1. orthorhombic ZrWS2 in Pmm2, No. 25: DFT (PBE) average volume per atom 16.0 Å3/atom
2. α-Zn3P2 in P42/nmc, +1.6% uniaxial strain along [100]: SevenNet-l3i5 (machine-learned potential) average volume per atom 19.0 Å3/atom [observed: unstrained Zn3P2 (P42/nmc): volume = 18.59 Å³/atom (diffraction)]
3. Ce2BaSnO6 in R3: DFT (PBEsol) average volume per atom 16.8 Å3/atom
4. hexagonal Hf3P2S3 in P-62m, No. 189: PET-OMat-S (machine-learned potential) average volume per atom 19.6 Å3/atom
5. rhombohedral BeZn3S4 in R3m, No. 160: SevenNet-0+D3(BJ) (machine-learned potential) average volume per atom 18.1 Å3/atom
6. cubic ordered MgTe0.25Se0.75 in P-43m, No. 215: DFT (PBEsol) average volume per atom 27.8 Å3/atom
7. NiSi2 in Fm-3m, -1.5% biaxial strain in the (111) plane: DFT (PBE) average volume per atom 13.2 Å3/atom [observed: unstrained NiSi2 (Fm-3m): volume = 13.17 Å³/atom (diffraction)]
8. rhombohedral ordered Ga0.5Al0.5P in R3m, No. 160, under biaxial strain of +1% in the (11-20) plane: GFN1-xTB (tight binding) average volume per atom 22.2 Å3/atom
9. cubic potassium hexabromostannate, under biaxial strain of +0.8% in the (001) plane: SevenNet-0 (machine-learned potential) average volume per atom 35.4 Å3/atom
10. orthorhombic ZrTaNbN3 in Amm2, No. 38, +0.75% uniaxial strain parallel to [100]: PET-OMat-S (machine-learned potential) average volume per atom 11.2 Å3/atom
11. tetragonal TaTiN2 in P4/mmm, No. 123, under biaxial strain of +1.6% in the (001) plane: DFT-LDA average volume per atom 10.1 Å3/atom
12. triclinic Li2BiAsF12 in P-1, No. 2, -0.5% uniaxial strain parallel to [001]: DFT (PBE) average volume per atom 13.8 Å3/atom
13. rhombohedral TaWCN in R3m, No. 160: DFT (PBEsol) average volume per atom 10.7 Å3/atom
14. orthorhombic MoSeTe in Pmn2_1, No. 31: DFT (PBE) average volume per atom 21.8 Å3/atom
15. monoclinic Li2ScTaS4 in P2/m, No. 10, +1.5% uniaxial strain parallel to [010]: DFT (PBE) average volume per atom 17.1 Å3/atom
16. rhombohedral B5P3As2 in R3m, No. 160, -3% uniaxial strain parallel to [0001]: PET-OMAD-S (machine-learned potential) average volume per atom 12.1 Å3/atom
17. monoclinic In2Al4NP5 in Cm, No. 8, +0.75% uniaxial strain parallel to [100]: DFT (PBEsol) average volume per atom 20.1 Å3/atom
18. orthorhombic ordered GaP0.75As0.25 in Amm2, No. 38: AM05 average volume per atom 21.2 Å3/atom
19. monoclinic Si8C5Ge3 in Pm, No. 6, at 20 gigapascals: DFT (PBEsol) average volume per atom 11.9 Å3/atom
20. rhombohedral Hf2ZrNb2N5 in R-3m, No. 166, under biaxial strain of -1% in the (0001) plane: MACE-MPA-0 (machine-learned potential) average volume per atom 11.4 Å3/atom
21. tetragonal RuCo2Si6 in I4/mmm, No. 139: RPBE average volume per atom 13.7 Å3/atom
22. orthorhombic BaCoOSe in Cmcm, No. 63, under biaxial strain of +2.4% in the (001) plane: PET-OMat-S (machine-learned potential) average volume per atom 22.6 Å3/atom
23. diamond cubic tin: r2SCAN meta-GGA average volume per atom 35.4 Å3/atom [observed: volume = 34.19 Å³/atom (diffraction)]
24. olivine lithium iron arsenate in Pnma, No. 62: DFT (PBEsol) average volume per atom 11.0 Å3/atom
25. CdZnTe2 in P3m1, -0.75% uniaxial strain along [11-20]: PET-MAD-S 1.6 (machine-learned potential) average volume per atom 31.7 Å3/atom
26. cubic InB3P4 in P-43m, No. 215: MACE-MPA-0 (machine-learned potential) average volume per atom 14.8 Å3/atom
27. monoclinic GaAl2N3 in Pm, No. 6, +1% uniaxial strain parallel to [010]: DFT (PBE) average volume per atom 11.1 Å3/atom
28. rhombohedral silver niobate (AgNbO3) in R3c, No. 161: DFT (PBEsol) average volume per atom 12.0 Å3/atom [observed: AgNbO3 (Pbcm): volume = 12.15 Å³/atom (292 K, diffraction)]
29. orthorhombic AlIn3Sb2As2 in Cmm2, No. 35, at 3 gigapascals: PET-OMAD-S (machine-learned potential) average volume per atom 28.3 Å3/atom
30. In2Ga2SSe3 in P3m1, at 1 GPa: PET-MAD-S 1.6+D3(BJ) (machine-learned potential) average volume per atom 25.2 Å3/atom
31. hexagonal ordered W0.25Mo0.75N in P-6m2, No. 187: DFT-LDA average volume per atom 9.8 Å3/atom
32. trigonal TaSiC2 in P3m1, No. 156, 25% unlike-species pairs, P3m1 ordering: DFT (PBEsol) average volume per atom 12.2 Å3/atom